Calculated properties

| compound | space group | case | method | volume per atom [Å³ per atom] | experimental value |
|---|---|---|---|---|---|
| cubic Ba₂BiTaO₆ | - | - | revTPSS | 16.0 | - |
| Pt2CoSi | Fmmm | - | PET-OMat-S (machine-learned potential) | 13.6 | - |
| TaW₅Mo | Fmm2 | - | DFT-r2SCAN | 16.1 | - |
| C12H24MnN6O2S4 | P21/c | - | MACE-MPA-0+D3(BJ) (machine-learned potential) | 11.7 | volume 10.80 Å³/atom (200 K, diffraction) |
| Mg₂SnS₂Te | P3m1 | - | DFT-r2SCAN | 22.7 | - |
| Zr₄PbC₂Se | P6̄m2 | - | DFT-PBEsol | 17.1 | - |
| CaSnO3 | I4/mcm | - | DFT-HSE06 | 12.5 | CaSnO3 (Pm-3m): volume 10.97 Å³/atom (diffraction) |
| BaSrCuAsO | P1̄ | - | DFT-r2SCAN | 23.0 | - |
| ordered Mg₀.₂₅Zn₀.₂₅Hg₀.₅Te | I4̄2m | (001) plane strained biaxially by +1% | DFT-PBEsol | 32.7 | - |
| Al7PAs4Sb2 | R3m | - | DFT-r2SCAN | 24.3 | - |
| CaMnF₆ | P312 | - | MACE-MPA-0 (machine-learned potential) | 14.5 | - |
| Cu₃AsS₃Se | Aem2 | - | PET-OMat-S (machine-learned potential) | 19.4 | - |